Computed values

Formula; Symmetry; Case; Functional; Remark; Result; experiment
monoclinic Ge4 Se1 Sn1 Te4; Cm; neutral missing Ge atom (site 4 of 4), 30 atoms per supercell, pure elements as reference; r2SCAN+rVV10; doubtful: it includes the strain energy of another functional's geometry; energy of formation 0.70 eV; -
Ge4Si; C2/m; (100) surface, 17.1 Å film, hydrogen-capped; HSE06@PBE; -; computed minimum direct band gap 1.485 eV; Si0.2Ge0.8 (hexagonal (lonsdaleite, 2H) random alloy, P63/mmc): band gap 0.57 eV (nanostructure, 4 K, photoluminescence)
K2SnBr6; P21/c; Se substituting for Br (site 3 of 3), 8.33% Se; LDA; doubtful: the cells may differ in a second way, such as a distortion that only some of them made, so their differences needn't come from the stated change; "computed largest eigenvalue gap in the neighborhood of the Fermi level 1.928 eV; computed ε(lowest unoccupied) − ε(highest occupied) 0.250 eV"; -
trigonal Al2 N1 P1 (11-20); P3m1; thickness t = 7.0 Å; revPBE+D3(BJ); -; IP 5.35 eV; -